First-principles data

At the DFT-r2SCAN level, ZnCd₃Hg₆S₂Te₈ in Cm, monoclinic shows a cell volume per atom of 32.6 Å³/atom.
At the DFT-r2SCAN level, FeOs₃In₁₂ in Amm2, orthorhombic shows a cell volume per atom of 22.3 Å³/atom.
According to PBEsol+U, RbUO3 in Pm-3m has a cell volume per atom of 16.2 Å³/atom. In the lab, it shows a volume of 16.15 Å³/atom (diffraction).
At the PET-OMat-S (machine-learned potential) level, BaZnSe2 in P42/m shows a cell volume per atom of 36.6 Å³/atom.
At the PET-MAD-S 1.6 (machine-learned potential) level, TaWGe in P6̄2m, hexagonal shows a cell volume per atom of 15.9 Å³/atom.
At the DFT-r2SCAN level, alpha-tellurium dioxide shows a cell volume per atom of 14.9 Å³/atom. In experiments on TeO2 (P41212), the volume is 14.70 Å³/atom (diffraction).
At the DFT-PBEsol level, Sc6Pd2Ga3Sn in I4mm shows a cell volume per atom of 18.6 Å³/atom.
At the DFT-r2SCAN level, VPd in Pnma shows a cell volume per atom of 13.9 Å³/atom.
At the DFT-r2SCAN level, BaSrIrO₄ in Cmcm, orthorhombic shows a cell volume per atom of 14.7 Å³/atom.
According to PET-OMAD-S (machine-learned potential), HfZr₂PtAu₂Al₃ in Amm2, orthorhombic has a cell volume per atom of 17.8 Å³/atom.
According to DFT-PBEsol, Zr₂Ta₆Rh in Immm, orthorhombic has a cell volume per atom of 17.9 Å³/atom.
According to DFT-r2SCAN, In₃Al₄P₂As₅ in Cm, monoclinic has a cell volume per atom of 24.4 Å³/atom.
At the DFT-PBEsol level, Fe₂Pd₅ in C2/c, monoclinic shows a cell volume per atom of 13.9 Å³/atom.
According to BEEF-vdW, Ba₃As₂Bi in P6̄2m, hexagonal has a cell volume per atom of 40.7 Å³/atom.
According to DFT-r2SCAN, MgHgTe₂ in Pmn2₁, orthorhombic has a cell volume per atom of 34.6 Å³/atom.
According to optPBE-vdW, Hf₂PdAg₃ in P4mm, tetragonal has a cell volume per atom of 18.4 Å³/atom.